With HSE06, we obtain for tetragonal CuHf₂Ge [P4/mmm] a K_0 of 130 GPa.
With MS2, we obtain for ZnTe a volume per atom of 27.8 A^3/atom. In the lab, ZnTe (F-43m) shows a volume of 28.08 Å³/atom (diffraction).
With HSE06, we obtain for AgSiAs [R3m] (on the lattice of AgSiP) a calculated lowest direct bandgap of 1.690 eV.
Calculations on trigonal ZnCdMgO₃ [P3m1] with MN15-L (remark: doubtful) yield a hole effective mass (harmonic mean over directions) of 0.674 m_0.
Calculations on tetragonal NiRh₂ScB [P4/mmm] (-1.5% biaxial strain in the (110) plane) with HSE06 (remark: without LO-TO splitting) yield a maximum zone-center phonon frequency (no LO-TO splitting) of 635 cm-1.
With PBEsol, we obtain for Ni2PtCo [P4/mmm] (remark: without LO-TO splitting) a maximum zone-center phonon frequency (no LO-TO splitting) of 253 cm-1.
With r²SCAN, we obtain for monoclinic Ga₂SbB₂P₅ [Cm] (remark: without LO-TO splitting) a maximum zone-center phonon frequency (no LO-TO splitting) of 743 cm-1.
With PBEsol, we obtain for sphalerite (ZnS) (+4.5% shear strain between [110] and [001]) (remark: without LO-TO splitting) a maximum zone-center phonon frequency (no LO-TO splitting) of 283 cm-1. When unstrained ZnS (F-43m) is measured, the highest zone-centre phonon is 278 cm⁻¹ (at 16 K, by Raman scattering).
With PET-MAD-S 1.6 (machine-learned potential), we obtain for tetragonal SrB₂C₂ [I4/mcm] a volume per atom of 11.8 A^3/atom.
Calculations on trigonal MoHfTaS₆ [P3m1] with LDA (remark: doubtful: it includes the strain energy of another functional's geometry) yield a formation energy of -1.18 eV per atom.
With PET-OMAD-S (machine-learned potential), we obtain for rhombohedral PbCaK₂Br₆ [R3] a K_0 of 20 GPa.
Calculations on CaS3 [P-421m] with r²SCAN yield a density of 2.755 g cm⁻³, a nearest-neighbor distance averaged over all atoms of 2.302 Å, an a-axis length of 6.592 Å, a c lattice constant of 3.780 Å and a mean nearest-neighbour (NN) distance of calcium for a coordination number of 12 of 3.156 Å.
Calculations on trigonal ordered GaP₀.₅As₀.₅ [P3m1] (+1.12% shear strain between [11-20] and [1-100]) with HSE06 yield a calculated lowest direct bandgap of 1.544 eV, a total energy per atom referenced to zero strain of 0.446 meV per atom and a τ of 0.590 GPa. In experiments on GaP0.5As0.5 (alloy, F-43m), the smallest direct gap is 2.04 eV (polycrystal, 1e+17 carriers per cm³, 300 K, electroreflectance).
With PBEsol, we obtain for trigonal CdScTlF₆ [P312] (on the lattice of CsScCdF6) a lowest zone-center optical phonon frequency (negative if imaginary) of 13.28 cm-1.
Calculations on tetragonal ordered MgSn₀.₅Si₀.₅N₂ [I4̄2m] (-4.5% uniaxial strain along [100], other dimensions held) with r²SCAN yield a lowest zone-center optical phonon frequency (negative if imaginary) of 202.8 cm-1, an average high-frequency dielectric constant of 4.812 and a polarization-averaged long-wavelength refractive index of 2.194.
Calculations on tetragonal CuNiZrSi₂ [I4̄m2] with SevenNet-0 (machine-learned potential) (remark: without LO-TO splitting) yield a maximum zone-center phonon frequency (no LO-TO splitting) of 510 cm-1.
Calculations on trirutile Ta₂MgO₆ (+3% biaxial strain in the (001) plane) with HSE06 yield a calculated E_g of 4.30 eV. Experiment gives Ta2MgO6 (P42/mnm) an optical gap of 4.28 eV (at an unstated temperature, from the absorption edge in transmission, on a single crystal).
Calculations on RbNaMgSe2 [I-4m2] with r²SCAN yield a formation energy of -1.36 eV per atom.
Calculations on CNH6F [R3m] with PET-OMAD-S+D3(BJ) (machine-learned potential) yield a volume per atom of 8.0 A^3/atom.
Calculations on orthorhombic Lu₃MgO [Pmmm] with HSE06 yield a lowest zone-center optical phonon frequency (negative if imaginary) of 72.34 cm-1.
With PBEsol, we obtain for Ni3Si [P63/mmc] a density of states within about 0.2 eV of the Fermi energy of 0.617 states/eV per atom and a total energy with respect to the Pm3̄m structure of 31.82 meV per atom.
Calculations on cubic ZnCuGe [F4̄3m] with r²SCAN yield a formation energy of 0.03 eV per atom.
Calculations on orthorhombic Ag₃Au₂ [Immm] with EAM (force field) yield a lowest zone-center optical phonon frequency (negative if imaginary) of 47.63 cm-1.
Calculations on cubic ordered Mg₀.₂₅Zn₀.₇₅S [P4̄3m] (-4.5% biaxial strain in the (001) plane, other dimensions held) with M06-HF yield a calculated lowest direct bandgap of 8.523 eV. When Mg0.25Zn0.75S (alloy, P63mc) is measured, the band gap is 3.95 eV (film, 300 K, optical transmission).